Simulation summary

When the (100) surface of LiMgPtSb (F-43m) is calculated with r2SCAN+rVV10, the surface energy per unit area is 0.74 J/m^2.

We ran r²SCAN on the Li8In3(0001) surface (#166) (remark: on the second side of (0001), next to In and Li) and found that its adsorption energy ΔE_ads of H2 dissociated into neighboring fragments, calculated with r2SCAN is -0.66 eV.

When HgO (#139) is calculated with r²SCAN, the volume is 14.3 Å^3/atom. Experimentally, HgO (Imm2) has a volume of 16.13 Å³/atom (diffraction).

We ran r²SCAN on FeB-type HfB (#62) and found that its enthalpy of formation is -0.79 eV atom⁻¹. As measured, HfB (phase not stated) has a formation enthalpy of -47 kcal/mol (298 K).

We ran r²SCAN on PmSe (#225) (remark: 4f moments left out) and found that its magnetization M is 0.00 μ_B/atom.

When the ordered K0.5Li0.5BiS2(001) surface (#63) is calculated with r2SCAN+rVV10, the electron affinity χ from a semilocal functional is 3.13 eV and the ionisation potential from a semi-local functional is 4.33 eV.

We ran HSE on TaTeCl9 (#15) and found that its computed E_g is 3.75 eV.

When the CuPt5S8(100) surface (#216) is calculated with r²SCAN, the surface energy per unit area is 0.70 J/m^2.